Tl2CdGeTe4 (I-42m): calculated and measured properties

Lattice constant c
- calculated, DFT-PBEsol: 6.993 Å
- calculated, DFT-r2SCAN: 7.163 Å
- calculated, DFT-PBE: 7.195 Å
- experiment: 7.077 Å

Lattice constant a
- calculated, DFT-PBE: 8.63 Å
- calculated, DFT-PBEsol: 8.318 Å
- calculated, DFT-r2SCAN: 8.575 Å
- experiment: 8.383 Å

Volume
- calculated, r2SCAN+rVV10: 31.64 Å³/atom
- calculated, HSEsol: 30.85 Å³/atom
- calculated, PET-OMat-S (machine-learned potential): 33.6 Å³/atom
- calculated, PET-MAD-S 1.6 (machine-learned potential): 32.82 Å³/atom
- calculated, MACE-MPA-0 (machine-learned potential): 33.94 Å³/atom
- calculated, DFT-PBEsol: 30.26 Å³/atom
- calculated, DFT-HSE06: 32.92 Å³/atom
- calculated, HSE06+D3: 29.61 Å³/atom
- calculated, DFT-PBE: 33.49 Å³/atom
- calculated, DFT-r2SCAN: 32.91 Å³/atom
- experiment: 31.08 Å³/atom (175 K, diffraction)